First-principles data

formula, space group, case, lab value, method, remark, result
Cd3Hg2Zn3S8, P3m1, -1.5% uniaxial strain along [0001], -, r2SCAN, -, hole conductivity effective mass (directional harmonic mean) 0.378 m₀; strain energy Es 1.536 meV per atom; uniaxial stress (tension positive) -1.293 GPa
monoclinic I₂Br, #5, -1% axial strain in the [100] direction, -, rev-vdW-DF2, -, hole conductivity effective mass (directional harmonic mean) 0.811 m₀; strain energy Es 0.167 meV per atom; uniaxial stress (tension positive) -0.089 GPa
MgAg2ZrSe4, I-4, +1.2% biaxial strain in the (001) plane, -, rMS-RPBEl, -, hole conductivity effective mass (directional harmonic mean) 1.130 m₀
As4Se2S3, C2/c, -2.4% uniaxial strain along [100], -, r²SCAN+D3(BJ), doubtful, hole conductivity effective mass (directional harmonic mean) 0.418 m₀
triclinic ordered SnS₁.₅Se₀.₅, #2, -1.2% isotropic strain within the (001) plane, -, r²SCAN+D3(BJ), doubtful, hole conductivity effective mass (directional harmonic mean) 1.879 m₀
triclinic C₆H₈Ga₂O₄, #2, -, -, TM, doubtful, hole conductivity effective mass (directional harmonic mean) 1.338 m₀
monoclinic C₆H₄BrNO, #14, at a pressure of 6 GPa, -, rVV10, doubtful, hole conductivity effective mass (directional harmonic mean) 7.587 m₀
monoclinic C₄O₂S₄, #14, at a pressure of 1 GPa, -, r²SCAN+D3(BJ)-ATM, -, hole conductivity effective mass (directional harmonic mean) 2.784 m₀
tetragonal Sr₂CuGaO₃S, #129, -, -, PBEsol, -, hole conductivity effective mass (directional harmonic mean) 0.848 m₀
monoclinic Mg₄ZnSeTe₄, #8, "biaxially strained by +2.25% in the (001) plane, cell otherwise fixed", -, PBEsol, doubtful, hole conductivity effective mass (directional harmonic mean) 0.375 m₀
Ba3La3LuO9, R3, -, -, WC, -, hole conductivity effective mass (directional harmonic mean) 1.475 m₀
Pb2Cd4SSe5, P3m1, -, -, PBEsol, -, hole conductivity effective mass (directional harmonic mean) 1.010 m₀
trigonal Pb₄Hg₂S₅Se, #156, -, -, r2SCAN, doubtful, hole conductivity effective mass (directional harmonic mean) 0.247 m₀
rhombohedral AcCd₂BiO₆, #146, -3.6% isotropic strain within the (0001) plane, -, MGGAC, doubtful, hole conductivity effective mass (directional harmonic mean) 3.285 m₀
B8 barium monoxide, -, "biaxially strained by -3% in the (101̄0) plane, cell otherwise fixed", -, LDA, doubtful, hole conductivity effective mass (directional harmonic mean) 0.818 m₀
γ-nickel(II) orthosilicate, -, at a pressure of 10 GPa, "Ni2SiO4 (Pnma): ordered moment 2.08 μB (for Ni, the larger of two sites' moments, at 2 K, by neutron diffraction, on a powder)", r2SCAN, -, hole conductivity effective mass (directional harmonic mean) 1.352 m₀; largest single-site spin moment (m_max) 1.655 μ_B
Mg2CdI6, C2/m, at 8 GPa, -, LDA, -, hole conductivity effective mass (directional harmonic mean) 0.658 m₀
tetragonal In₂GaAl₂N₅, #119, -, -, mBJ, -, hole conductivity effective mass (directional harmonic mean) 0.631 m₀
monoclinic Ba₂Zn₂PSbO, #8, constrained to the Ba₂Zn₂PAsO lattice, -, PBEsol, doubtful: the gap is so narrow that the bands may be inverted, hole conductivity effective mass (directional harmonic mean) 0.201 m₀
C2N4O4S3, C2/c, -, -, r²SCAN+D3(BJ), -, hole conductivity effective mass (directional harmonic mean) 3.285 m₀
rhombohedral AuNCO, #148, constrained to the AgNCO lattice, -, rev-vdW-DF2, doubtful, hole conductivity effective mass (directional harmonic mean) 2.937 m₀
NaB6C, Amm2, +2% biaxial strain in the (001) plane, -, PBEsol, doubtful, hole conductivity effective mass (directional harmonic mean) 0.606 m₀
tetragonal Ca₂B₂SiO₇, #113, -1% axial strain in the [100] direction, -, PBEsol, doubtful, hole conductivity effective mass (directional harmonic mean) 4.442 m₀
monoclinic Zn₂MoO₄, #15, -, -, PBEsol, -, hole conductivity effective mass (directional harmonic mean) 0.306 m₀